Calculated properties

Task: estimate the WC result for SnCu$_3$ in P6$_3$/mmc (+2% biaxial strain in the (0001) plane, other dimensions held).
Answer: D(E) averaged from about 0.2 eV below to about 0.2 eV above E$_F$ 0.294 states/eV per atom

Q: What does GFN1-xTB (tight binding) give for B4N2PAs in R3m (+1.6% uniaxial strain along [11-20])?
A: The computed electronic band gap is 0.19 eV.

Task: estimate the DFT-LDA result for NiPt$_2$W in I-4m2.
Answer: formation energy per atom -0.23 eV/atom

Task: estimate the PET-OMat-S (machine-learned potential) result for Ni$_2$Zr$_2$Ca in I4/mmm (remark: without LO-TO splitting).
Answer: highest phonon wavenumber at q = 0 (without LO–TO splitting) 245 1/cm

Q: What does r²SCAN give for Co$_3$TiSc$_2$ in P2/m (remark: doubtful)?
A: The D(E) averaged from about 0.4 eV below to about 0.4 eV above E$_F$ is 0.385 states/eV per atom, the spin polarization near the Fermi level is 43.89 % and the largest on-site spin moment is 1.220 μB.

Task: estimate the HSEsol result for ordered Ba$_{0.75}$Sr$_{0.25}$Mg in Im-3m.
Answer: D(E) averaged from about 0.4 eV below to about 0.4 eV above E$_F$ 0.822 states/eV per atom, Voigt–Reuss–Hill shear modulus 13.08 GPa, isotropic Young's modulus in the Voigt–Reuss–Hill (VRH) scheme 31.52 GPa, maximum phonon frequency at Γ (simulation cell) 160.3 1/cm, energy relative to the composition-weighted average of BaMg and SrMg in their Pmma forms 6.055 meV/atom and polycrystalline Poisson's ratio ν (Hill average) 0.205

Task: estimate the HSE result for CaCs$_2$H$_2$F$_2$ in I4/mmm (at 1 GPa).
Answer: computed electronic band gap 4.57 eV

As measured, V3Ba2O9 (P21) has a volume of 14.70 Å³/atom (diffraction).
Task: estimate the HSEsol result for V$_3$Ba$_2$O$_9$ in P2$_1$.
Answer: volume 14.5 Å³ per atom

Task: estimate the PET-MAD-S 1.6 (machine-learned potential) result for AgCu$_3$Ca$_8$ in P422 (remark: without LO-TO splitting).
Answer: highest phonon wavenumber at q = 0 (without LO–TO splitting) 185 1/cm

Task: estimate the GGA-PBEsol result for InTa$_8$ in I4/mmm (on the lattice of Ta8Al).
Answer: frequency of the lowest Γ-point optical mode (negative values denote imaginary frequencies) 74.18 1/cm

Task: estimate the GGA-PBEsol result for Si$_6$CSn$_2$Ge$_3$ in C2.
Answer: maximum phonon frequency at Γ (simulation cell) 661.6 1/cm and energy relative to the composition-weighted average of Si$_6$CGe$_5$ and Si$_6$CSn$_5$ in their C2 forms 12.54 meV/atom

Task: estimate the GGA-PBEsol result for Ba4Pd4Te3Se in Imm2 (+3% biaxial strain in the (010) plane) (remark: without LO-TO splitting).
Answer: highest phonon wavenumber at q = 0 (without LO–TO splitting) 142 1/cm

Q: What does MACE-MPA-0+D3(BJ) (machine-learned potential) give for Cd3ZnS3Te in Pm?
A: The frequency of the lowest Γ-point optical mode (negative values denote imaginary frequencies) is 36.47 1/cm.

Task: estimate the r²SCAN+D3(BJ) result for V$_2$WS$_2$Se$_4$ in Cm (on the lattice of WMo2S2Se4).
Answer: D(E) averaged from about 0.2 eV below to about 0.2 eV above E$_F$ 0.185 states/eV per atom, spin polarization near the Fermi level -14.69 % and largest on-site spin moment 1.148 μB

Task: estimate the vdW-DF3-opt1 result for LiGeN in P6$_3$mc.
Answer: volume 12.0 Å³ per atom

Task: estimate the r²SCAN+D3(BJ)-ATM result for CuCs$_5$O$_2$Te in P4/mmm (remark: doubtful).
Answer: average high-frequency dielectric constant 3.524 and static refractive index n(0) averaged over directions 1.877

Q: What does r²SCAN give for Cs$_2$H$_2$FBr$_3$ in Fmm2?
A: The frequency of the lowest Γ-point optical mode (negative values denote imaginary frequencies) is -28.95 1/cm.

Task: estimate the GGA-PBEsol result for Al$_2$PdCuSc$_2$ in C2/m (remark: without LO-TO splitting).
Answer: highest phonon wavenumber at q = 0 (without LO–TO splitting) 421 1/cm

Task: estimate the LDA (VWN) result for Bi$_2$Pb$_3$Ca$_2$O$_2$ in P-4m2.
Answer: D(E) averaged from about 0.2 eV below to about 0.2 eV above E$_F$ 0.079 states/eV per atom

Q: What does r²SCAN+rVV10 give for PbCuAgSiTe$_4$ in I-4?
A: The computed direct gap E$_g$,dir is 1.069 eV.

Q: What does r²SCAN give for monoclinic AgSeO3 in P21/m?
A: The computed direct gap E$_g$,dir is 1.179 eV.

Q: What does PET-MAD-S 1.6 (machine-learned potential) give for In5GaP4As2 in P3m1?
A: The formation energy per atom is -0.37 eV/atom.

In experiments on RhNaRb2F6 (Fm-3m), a = 8.492 Å (elpasolite, powder) and the density is 4.42 g/cm³ (elpasolite, powder).
Task: estimate the HSE result for RhNaRb$_2$F$_6$ in Fm-3m.
Answer: lattice parameter a 8.547 angstrom, volumetric mass density 4.371 g/cm3 and mean nearest-neighbor separation 2.220 angstrom

Task: estimate the r²SCAN result for SrRhGe3 in I4mm (at 10 GPa).
Answer: relative change in volume ΔV/V$_0$ -8.761 %